Calculated properties

compound	space group	case	theory	remark	calculated band gap [eV]	experiment
Al2BAs3	#119	(001)-plane biaxial strain: +1.5%	DSH	-	1.54	-
CdZn2S2Se	#119	at 3 gigapascals	HSE06	-	2.59	-
Sc2Mn3Sn	#12	-	HSE06	-	0.00	-
Mg2Hg3SeTe4	#160	-	r2SCAN	doubtful: the gap is so narrow that the bands may be crossed or inverted	0.03	-
Ta2IrCo5	#38	-	r2SCAN	-	0.00	-
BiSb3Te6	#8	-	LDA	doubtful: the gap is so narrow that the bands may be crossed or inverted	0.07	BiSb3Te6 (alloy, R-3m): band gap = 0.17 eV (FTIR absorption edge)
Y2GaP	#12	-	HSE06	-	0.00	-
Sr2Ca2Mg2AsP3	#8	-	HSE06	-	1.75	-
Ga2PN	#156	-	PBEsol	-	0.00	-
LiAgAl2S4	#121	-	HSE06	-	3.47	-
Cs2Rb2BeAs2	#166	-	RS-DDH	-	1.90	-
Pd4Te	#114	-	HSE12	-	0.00	-
NiSnSb	#166	-	HSE06	-	0.00	-
zinc silicate-III	-	[001], [010] shear strain component = +1.5%	DD-RSH-CAM	-	7.09	unstrained Zn2SiO4 (willemite, R-3): band gap = 5.4 eV
YGa4ScN6	#156	constrained to the YGa4AlN6 lattice	GW (G₀W₀@PBE)	-	3.21	-
α-NaFeO2-type SrHfN2	-	(0001)-plane biaxial strain: +2%, cell clamped out of plane	SCAN	-	0.69	-
InAlPAs	#115	-	SCAN	-	1.35	-
Sc2PbTiO6	#146	(0001)-plane biaxial strain: +1.2%	SOGGA	-	2.42	-
KAsF4	C2	+1.5% biaxial strain in the (001) plane	HISS	-	6.99	-
Hf3IrAl3Si2	#189	-	TPSS	-	0.00	-
Nb4Mn	I4/m	-	HISS	-	0.00	-
Ni3O8	#148	-	PBEsol	not the ground state	0.00	-
InAlB2As4	#25	-	r2SCANh	-	0.82	-
CaYGe2	Amm2	-	HSEsol	-	0.00	-